Calculated properties

Nd3Ta2N6 (I4/mmm) by DFT-PBE (remark: 4f moments left out) → net magnetic moment μ 0.00 μB per atom
rhombohedral BiAlO3 (R3c) by HSE06+D3 → net magnetic moment μ 0.00 μB per atom
BeAuF4 (I4/mcm, tetragonal) by r²SCAN+rVV10 → calculated bandgap energy 1.43 eV
LiCuAl2 (Cmcm, orthorhombic) by DFT-PBE → V/N 15.9 Å^3/atom
Rb3MgH5 (I4/mcm, tetragonal) by r²SCAN+rVV10 → E_f -0.32 eV/atom
Ta3Os2C3 (I4/mmm, tetragonal), spin-unpolarized by DFT-r2SCAN → E_f -0.40 eV/atom
VOF3 (P21/c, monoclinic) by DFT-HSE06 → calculated E_g (direct) 5.43 eV
IO2 (Fdd2, orthorhombic) by r²SCAN+D4 → V/N 18.7 Å^3/atom [expt.: IO2 (P21/c): volume 16.22 Å³/atom (298 K, diffraction)]